Crystal  Symmetry  Case  measured  Method  Remark  Result
orthorhombic C4MoTi2Zr  Pmmm  -  -  r2SCAN meta-GGA  -  volume 10.9 Å³/atom
Na2TiTeO6  R3  -0.8% biaxial strain in the (0001) plane  -  r2SCAN meta-GGA  -  lowest optical phonon at the zone centre (negative if imaginary) 163.8 cm⁻¹
rhombohedral mercuric sulfide  R3m  -  -  r2SCAN meta-GGA  -  lowest optical phonon at the zone centre (negative if imaginary) 21.55 cm⁻¹
rhombohedral As3In7P2Sb2  R3m  -  -  PET-MAD-S 1.6 (machine-learned potential)  -  formation energy -0.31 eV/atom
rhombohedral F6PdZn  R-3  -  -  PET-OMAD-S (machine-learned potential)  without LO-TO splitting  highest zone-center phonon 568 cm-1
cubic BiRhS  P213  -  density 9.88 g/cm³ (pyrite-type derivative, 298 K, X-ray density), a = 6.138 Å (pyrite-type derivative, 298 K)  r2SCAN meta-GGA  -  density 9.656 g/cm³; mean distance to the nearest neighbour 2.523 Å; lattice constant a 6.185 Å; mean distance from the Rh site to its 6 nearest neighbours 2.574 Å
cubic AgSbSn  F-43m  +2.25% [001] uniaxial strain, lateral dimensions fixed  -  HSE06 hybrid DFT  -  computed band gap 0.00 eV
monoclinic Mg8SSeTe6  Pm  -  -  PBEsol+D3(BJ)  -  volume 30.1 Å³/atom
tetragonal NiPtRhW  I-4m2  -  -  DFT (PBEsol)  -  density of states within about 0.2 eV of the Fermi level 0.638 states/eV per atom; mean Fermi velocity 4.031 10⁵ m/s; shear modulus (Hill average) 141.1 GPa; Young's modulus (Hill average) 367.2 GPa; elastic constant C11 418.8 GPa; elastic constant C12 256.6 GPa
tetragonal As2BaNa2Sr  P-4m2  -  -  r2SCAN meta-GGA  without LO-TO splitting  highest zone-center phonon 178 cm-1
Ti2Hf5C7  R3m  -  -  PET-OMat-S+D3(BJ) (machine-learned potential)  -  elastic constant C44 63.49 GPa; Poisson's ratio (Hill average) 0.389; longitudinal speed of sound in a polycrystal 4.815 km/s; transverse speed of sound in a polycrystal 2.050 km/s; elastic Debye temperature 281.6 K
tetragonal LiO2Y  I41/amd  -  LiO2Y (P21/c): volume 12.87 Å³/atom (diffraction)  r2SCAN meta-GGA  -  volume 12.8 Å³/atom
RbBaBi  P63/mmc  -  -  r2SCAN meta-GGA  -  hole mass (harmonic mean over directions) 0.141 m_e
orthorhombic GeSi4Sn  Imm2  P = 2 GPa  -  DFT (PBEsol)  without LO-TO splitting  highest zone-center phonon 473 cm-1
antiperovskite IK3O  -  -  -  N12  -  lowest optical phonon at the zone centre (negative if imaginary) 57.66 cm⁻¹
trigonal C5Si4V  P3m1  -  -  r²SCAN+SOC  -  magnetic moment 0.09 μB/atom
monoclinic GeSiSn  C2/m  -  -  DFT (PBEsol)  -  volume 25.3 Å³/atom
CdZn3Se2STe  Cm  -  -  r2SCAN meta-GGA  doubtful  hole mass (harmonic mean over directions) 0.333 m_e
trigonal MoReS6Ti  P3m1  -  -  MS-B86bl  -  computed band gap 0.00 eV
tetragonal Al4FeMn3  P4/mmm  -  -  MS-B86bl  doubtful: it relaxed to a cell whose proportions differ from the given one's by over 8%  magnetic moment 1.09 μB/atom
berndtite (tin(IV) sulfide)  P-3m1  -  -  rVV10  -  highest zone-centre vibration of the computed cell 313.4 cm⁻¹
tetragonal CuMoV2  P4/nmm  -  -  HSE06 hybrid DFT  -  computed band gap 0.00 eV
hexagonal GaInO7Zn4  P63/mmc  +3% [1-100] uniaxial strain, lateral dimensions fixed  -  RS-DDH  -  computed smallest direct gap 3.255 eV
trigonal C4SiTaTi2  P3m1  -  -  r2SCAN meta-GGA  -  volume 12.6 Å³/atom